Simulation summary

With r2SCAN, we obtain for a Ga_Cu center (site 2 of 2) in enargite-type Cu3SbS4 (1-in-12 replacement) a lattice constant a of 7.571 Å, a lattice parameter b of 6.555 Å, a c of 6.336 Å, a mean dopant–neighbour distance over the 4 closest atoms of 2.303 Å and a volume change per atom of 1.562 %.

With r2SCAN, we obtain for a Li_Al center in θ-CuAl2 (I4/mcm) (25% Li doping) a lattice constant a of 5.990 Å, a c of 4.837 Å, a mean dopant–neighbour distance over the 15 closest atoms of 2.921 Å and a volume change per atom of 0.190 %.

With r2SCAN, we obtain for Mo10Si5P (I422) a lattice constant a of 9.617 Å and a c of 4.885 Å.

Calculations on V substituting for Ge in Ni2GeO4 (Fd-3m) (1 in 4) with r2SCAN yield a lattice constant a of 8.232 Å, a mean dopant–neighbour distance over the 4 closest atoms of 1.821 Å and a volume change per atom of 0.379 %.

Calculations on In3GaSb4 (I-42m) with r2SCAN yield a lattice constant a of 6.451 Å and a c of 12.89 Å.

With r2SCAN+D3(BJ), we obtain for elemental iodine (Cmcm) a lattice constant a of 7.234 Å, a lattice parameter b of 5.077 Å and a c of 9.311 Å.

With r2SCAN, we obtain for an As_Bi center in BiInMg2 (P4/mmm) (1-in-8 replacement) a lattice constant a of 4.844 Å, a c of 4.172 Å, a mean dopant–neighbour distance over the 12 closest atoms of 3.162 Å and a volume change per atom of -1.731 %.

Calculations on Sn4Rh3 (R-3m) with r2SCAN yield a lattice constant a of 4.108 Å, a c of 28.84 Å, a ρ of 9.258 g/cm^3, an average nearest-neighbor distance of 2.657 Å and a shortest interatomic distance of 2.615 Å.

Calculations on an As_Si center (site 2 of 2) in Ru5TiSi4 (P4/mmm) (1-in-16 replacement) with r2SCAN yield a lattice constant a of 2.954 Å, a c of 14.73 Å, a mean dopant–neighbour distance over the 8 closest atoms of 2.569 Å and a volume change per atom of 0.769 %.

Calculations on an Al_Sn center (next to 6 In and 6 Sn) in Sn5In7 (Pmm2) (6.67% Al doping) with r2SCAN yield a lattice constant a of 3.542 Å, a lattice parameter b of 10.47 Å, a c of 8.605 Å, a mean dopant–neighbour distance over the 12 closest atoms of 3.277 Å and a volume change per atom of -0.776 %.

With r2SCAN+rVV10, we obtain for diarsenic triselenide (C2/m) a lattice constant a of 13.69 Å, a lattice parameter b of 3.732 Å and a c of 9.505 Å. Measurements on it find a = 13.37, b = 3.73, c = 9.31 Å (powder, diffraction, on the paper's own axes).

Calculations on a Na_Au center in A15 AuTi3 (1-in-8 replacement) with r2SCAN yield a lattice constant a of 5.112 Å, a mean dopant–neighbour distance over the 12 closest atoms of 2.951 Å and a volume change per atom of 1.681 %.